Computed values

| compound | symmetry | system | method | remark | IP [eV] | experiment |
|---|---|---|---|---|---|---|
| LaBiO4 | - | film with its surfaces parallel to the (001) planes, slab thickness of about 10 Å, indexed in the ordered cell, O atoms nearest the surface replaced with Se | PBEsol | - | 5.67 | - |
| Cd4ZnS4Te (11-20) surface | #160 | t_film = 6.2 Å | PBEsol | - | 5.69 | - |
| tetragonal AgTaO3 (101) surface | - | t_film = 9.6 Å | r²SCAN | - | 6.59 | - |
| W3MoS4Te4 | - | Se on the S site (SeS) (site 2 of 2) in a sheet, 1 in every 12 substituted | HSE06 | - | 5.40 | - |
| CdSiP2 chalcopyrite (110) surface | - | t_film = 6.0 Å | r2SCAN+D4 | - | 5.51 | - |
| GaF3 | - | film with its surfaces parallel to the (10-10) planes, roughly 7 angstroms thick | LDA | - | 9.74 | - |
| PbS2 (100) surface | #58 | t_film = 10.8 Å | r²SCAN | - | 4.63 | - |
| SrYAuSe3 (010) surface | #11 | t_film = 4.1 Å | HSE12 | - | 5.76 | - |
| AlB3N4 | R3m | (11-20) surface, 4.0 Å film | r²SCAN | - | 5.49 | - |
| Mn2GeBr6 | #12 | two-dimensional (2D) nanosheet, 2-layer-thick film | vdW-DF-C09 | - | 6.01 | - |
| BeZn2Te3 (100) surface | #44 | t_film = 6.3 Å | MS0 | - | 5.47 | - |
| KMnCl3 (100) surface | #127 | t_film = 6.9 Å | PBEsol | not the ground state | 4.76 | - |
| post-perovskite CaSnO3 (110) surface | - | t_film = 9.0 Å | mBEEF | - | 6.10 | CaSnO3 (Pnma): ionisation energy = 8.305 eV (film, 12 nm, in situ UPS) |
| Hf2CN4 | P-3m1 | (10-11) surface, 5.7 Å film | rMS-RPBEl | - | 5.43 | - |
| Cd2OS (010) surface | #8 | t_film = 7.7 Å | r2SCAN+D3(BJ) | - | 6.03 | - |
| WMo4Se10 | #8 | two-dimensional (2D) nanosheet, 2-layer-thick film | r2SCAN+SOC | doubtful | 5.28 | - |
| MgCdSeTe (010) surface | #9 | t_film = 17.6 Å | r²SCAN | - | 6.01 | - |
| MgCdTe2 | R3m | (11-20) surface, 6.9 Å film | HSE06 | - | 5.95 | - |
| BiF3 (001) surface | #63 | t_film = 10.9 Å | PBEsol | - | 8.32 | - |
| FrTlCl3 (110) surface | #225 | t_film = 7.8 Å | PBEsol | - | 6.39 | - |
| GeP | R3m | sheet, 4 layers | r2SCAN+D3(BJ) | doubtful | 4.91 | - |
| KAuSe (010) surface | #63 | t_film = 8.1 Å | HSE06 | - | 5.04 | - |
| SiGe (010) surface | #8 | film thickness: 5.9 Å, termination: H | WC | - | 4.59 | - |
| CrSeBr | - | S substituting for Se in a sheet, 1 in 12 | HISS | - | 7.01 | - |
| KNa2Sb | Fm-3m | (110) surface, 8.2 Å film | PBEsol | - | 3.35 | - |
| CdZn2Se3 | P31m | (10-10) surface, 18.4 Å film | r²SCAN | - | 5.87 | - |
| SrO3 | Aea2 | (100) surface, 17.6 Å film | HSE12 | - | 5.53 | - |
| K2NaScF6 | - | film with its surfaces parallel to the (100) planes, roughly 12 Å in thickness, outermost F sites occupied by Cl | LDA | - | 7.68 | - |
| Ge4SeSTe2 | - | two-dimensional (2D) nanosheet | HSE12 | doubtful | 4.40 | - |
| LiBaBi | P4/nmm | (100) surface, 10.0 Å film | HISS | - | 3.28 | - |
| Tl2Pd3Se4 (110) surface | #69 | t_film = 10.8 Å | HSEsol | - | 5.38 | - |
| monoclinic ZnAs2 (001) surface | - | t_film = 11.7 Å | PBEsol | - | 5.07 | - |